We ran r2SCAN+rVV10 on IrSeI in P6₃mc, no. 186 and found that its density is 8.92 g/cm³ and its cohesive energy is 4.10 eV/atom.
When La₃SnSe₃ in R3c, no. 161 is calculated with HSE, the calculated band gap is 0.00 eV.
We ran r2SCAN with spin-orbit coupling on Y₂CuTe₃Cl in P3m1, no. 156 and found that its overall share of the conduction edge's spins on one axis in r2SCAN is 45 % and its valley splitting of the valence edge in r2SCAN is 0.000 meV.
We ran r2SCAN+U on CrAcO3 in Pm-3m and found that its formation energy is -3.20 eV/atom.
When Na3LiFe4O8 in P4332 is calculated with r²SCAN (remark: the magnetic order is undecided), the largest atomic moment is 3.89 μB, the magnetisation is 0.00 T and the lead of parallel spins over the best other order is -31 meV per magnetic atom.
We ran r2SCAN+rVV10 on Cs₃CoSe₃ in P1̄, no. 2 and found that its density is 4.60 g/cm³, its energy above competing phases is 28 meV/atom and its cohesive energy is 3.24 eV/atom.
As measured, YFe4Ge2 (Pnnm) has an ordered moment of 0.63 μB (polycrystal, for Fe, 1.5 K, neutron powder diffraction). We ran r²SCAN on YFe₄Ge₂ in P4₂/mnm, no. 136 and found that its largest atomic moment is 2.70 μB, its magnetisation is 1.09 T, its size of the spin polarisation at Fermi level is 31 % and its lead of parallel spins over the best other order is 40 meV per magnetic atom.
When Mn₂VO₆ in P4₂/mnm, no. 136 is calculated with B3LYP, the formation energy is -2.13 eV/atom.